DFT results

formula	space group	expt.	theory	result
Al3NiSi2O10	P-1, no. 2	-	r2SCAN	site magnetic moment (max.) 0.86 μB; Js 0.00 T; lowest energy among non-FM spin configurations, referenced to FM -4 meV per magnetic atom
NaTi7V7O24(SO4)	P1	-	r²SCAN+U	volume per atom 12 Å3/atom
NaLiAl2TiSi3O12	P21	-	HSE06	theoretical E_gap 5.7 eV
B6As (boron subarsenide)	R-3m, no. 166	-	r2SCAN	r2SCAN high-frequency relative permittivity 7.41
Nb3SeS3(101) surface	P21/m, no. 11	-	r²SCAN+rVV10	specific surface energy 1.1 J/m²
YCo4B	P6/mmm	volume 12.54 Å³/atom (diffraction)	r2SCAN	volume per atom 12 Å3/atom
Hf3MnSe7	R-3, no. 148	-	r²SCAN+rVV10	modulus of rigidity 19 GPa; elastic modulus 51 GPa
RuSi (ruthenium monosilicide)	Pnma, no. 62	RuSi (phase not stated): formation enthalpy -84.098 kJ/mol	r²SCAN+rVV10	formation enthalpy -0.6 eV per atom
Dy2Cs2SeS3	R-3m, no. 166	-	r²SCAN+rVV10	volume per atom 29 Å3/atom
YTlO2	R-3m, no. 166	-	r2SCAN	formation enthalpy -2.6 eV per atom
Ca4AlSi3	Imm2	-	PBEsol	compression modulus 51 GPa
Y3Li3Te2O12	Ia-3d, no. 230	-	HSE06	theoretical Eg (direct) 5.44 eV
cubic double perovskite barium zinc tungstate	-	-	r2SCAN	net spin moment 0.0 μ_B/atom
Ta3In2Sr2O10(001) surface	I4/mmm, no. 139	-	r²SCAN+rVV10	specific surface energy 0.5 J/m²
Gd3NTe3	Pnma	-	r2SCAN	compression modulus 46 GPa
Al6Nb3ZrSc4	P6mm, no. 183	-	r2SCAN	volume per atom 19 Å3/atom